Simulation summary

* TiFeCoGa (space group F-43m): r2SCAN meta-GGA net magnetization 0.00 μB/atom
* rhombohedral NiRuF₆ (nickel ruthenium fluoride) (space group R3̄): r2SCAN+rVV10 density ρ 4.91 g/cm3, decomposition energy ΔEd (compound minus competing phases) -40 meV per atom, atomisation energy per atom 4.23 eV per atom
* Na5I4Cl (space group Cmc21): DFT (PBE) shear elastic modulus 5.8 GPa, elastic modulus 15 GPa
* orthorhombic gadolinium orthoborate (space group P2₁2₁2₁): DFT (PBE) highest magnetic moment on any atom 6.79 μB, spontaneous magnetization 0.00 T, magnetic energy difference ΔE = E_other − EFM (lowest-energy other order) -4 meV per magnetic atom; vs measured: GdBO3 (C2/c): saturation moment per atom = 1.32 μB (powder, 2 K, magnetisation saturated in 9 T)
* monoclinic AgHgAsTe₃ (space group Cc), temperature: 300, doping: 20: a relaxation time of 10 fs in r2SCAN with spin-orbit coupling power factor S²σ at optimal electron doping at room temperature for a relaxation time of 10 fs 11.2 μW/(cm K²), power factor S²σ at optimal hole doping at room temperature for a relaxation time of 10 fs 8.1 μW/(cm K²)
* triclinic CaSnSiO₅ (space group P1̄): r2SCAN meta-GGA bulk elastic modulus 124 GPa
* tetragonal Rb₂KScF₆ (rubidium potassium scandium fluoride) (space group I4/m): HSE06 hybrid DFT calculated band gap Eg 8.83 eV
* TlAgF6 (space group P4212): HSE06 hybrid DFT calculated band gap Eg 3.16 eV
* R-manganese(IV) oxide, double counting: following, kelvin: 600: PBEsol+DMFT at 600 K magnetic-ion PDOS normalized to the total DOS at the poorer DMFT gap edge (0 when the gap is absent or determined by a wide band) 63 %
* tetragonal TlNi₂Se₂ (thallium nickel selenide) (space group I4/mmm): DFT (PBE) formation energy -0.26 eV per atom
* FeAsO4 (space group Cmmm): r2SCAN+U highest magnetic moment on any atom 3.98 μB, spontaneous magnetization 0.00 T, magnetic energy difference ΔE = E_other − EFM (lowest-energy other order) -16.2 meV per magnetic atom; vs measured: FeAsO4 (P21/c): ordered moment = 4.01 μB (for Fe, 4.2 K, time-of-flight neutron powder diffraction)
* rhombohedral FeHf(BO₃)₂ (space group R3̄): DFT (PBE) highest magnetic moment on any atom 3.40 μB, spontaneous magnetization 0.00 T, magnetic energy difference ΔE = E_other − EFM (lowest-energy other order) -2 meV per magnetic atom
* hexagonal ThU₂Se₃S₃ (space group P6̄2m): r2SCAN meta-GGA average volume per atom 22.8 Å3/atom
* K2LiCoBr6 (space group Fm-3m): HSE06 hybrid DFT calculated band gap Eg 1.85 eV
* Ni₃Pb₂Se₂ shandite: DFT (PBE) formation energy -0.24 eV per atom
* Y2MgAs2 (space group P4/mbm): DFT (PBE) formation energy -1.13 eV per atom
* orthorhombic LaAuZnGe (lanthanum gold zinc germanide) (space group Cmcm): r2SCAN meta-GGA calculated band gap Eg 0.00 eV
* orthorhombic YAcS₃ (yttrium actinium sulfide) (space group Pnma): r2SCAN meta-GGA average volume per atom 24.6 Å3/atom
* orthorhombic ScCrN₂ (scandium chromium nitride) (space group Fmmm): HSE06 hybrid DFT calculated Eg (direct) 2.66 eV
* tetragonal TbCuAs₂ (terbium copper arsenide) (space group P4/nmm): DFT (PBE) formation energy -0.83 eV per atom
* CsRbAgF6 (space group I-4m2): r2SCAN meta-GGA (remark: the magnetic order is undecided) net magnetization 0.00 μB/atom
* LiMg2HgF6 (space group R-3): r2SCAN meta-GGA average volume per atom 13.8 Å3/atom
* HfTaCo2 (space group Fm-3m): PBEsol, from the elastic constants compressional wave speed in the polycrystal 4.46 km s⁻¹, S-wave velocity VS of the polycrystalline aggregate 2.00 km s⁻¹, θD from the elastic constants Cij 275 K
* BaBeSi2O6 (space group Cc): r2SCAN meta-GGA calculated band gap Eg 6.27 eV